Calculated properties

According to G0W0@r2SCAN, plus r2SCAN's shift by spin-orbit coupling, α-NaSbS2 (geometry optimized with r2SCAN) has a calculated Eg^dir of 1.90 eV. Measurements on NaSbS2 (alloy, Fm-3m) find a smallest direct gap of 2.0 eV (film, optical absorption).

According to PBE+D3, Cs3Nb2AsSe11 [Cc] has a calculated Eg^dir of 1.25 eV.

At the r2SCAN0 level, P2Se5 [P21/c] shows a calculated Eg^dir of 3.20 eV.

At the PBE level, Tl2CeP2S7 [P2_1/c] shows a calculated Eg^dir of 0.27 eV.

At the HSE06 level, α-InCl [P2_13] (using the r2SCAN-rVV10 relaxed structure) shows a calculated Eg^dir of 2.61 eV.

At the G0W0@r2SCAN level, BSb [F-43m] (on the r2SCAN structure) shows a calculated Eg^dir of 3.32 eV.

According to G0W0@PBE, SrMgF4 [P2_1] (geometry optimized with r2SCAN) has a calculated Eg^dir of 11.23 eV.

According to PBEsol, LaCuOSe [P4/nmm] has a calculated Eg^dir of 1.43 eV. Measurements on LaCuOSe (P4/nmm) find a band gap of 2.82 eV (tetragonal, direct).

According to optB86b-vdW, bismuthinite (Bi2S3) has a calculated Eg^dir of 1.30 eV. Measurements on Bi2S3 (Pnma) find a smallest direct gap of 1.7 eV (electrodeposited film).

At the HSE06 level, claudetite (As2O3) shows a calculated Eg^dir of 5.60 eV. Measurements on it find a band gap of 4.0 eV (monoclinic).

According to DD-r2SCANH with spin-orbit coupling, wurtzite MgTe [P63mc] (on the r2SCAN+rVV10 structure) has a calculated Eg^dir of 3.91 eV. In the lab, it shows a band gap of 3.49 eV (β, wurtzite, direct).

At the PBE0 level, chalcopyrite ZnSnSb2 shows a calculated Eg^dir of 1.04 eV. Measurements on ZnSnSb2 (I-42d) find a band gap of 0.4 eV (chalcopyrite).

At the HSE06, corrected for spin-orbit coupling level, ZrTe3O8 [Ia-3] shows a calculated Eg^dir of 5.00 eV.

According to vdW-DF3-opt2, Mn3Ta2O8 [I4_1/a] has a calculated Eg^dir of 1.55 eV.

At the HSE06 level, BaHgSe2 [Pmc2_1] shows a calculated Eg^dir of 1.66 eV. Experiment gives it a band gap of 1.56 eV (optical diffuse reflectance spectroscopy).

According to HSE06, BiSeI [Pnma] has a calculated Eg^dir of 2.31 eV. As measured, BiSeI (Pnma) has a smallest direct gap of 1.39 eV (film, room-temperature photoluminescence peak).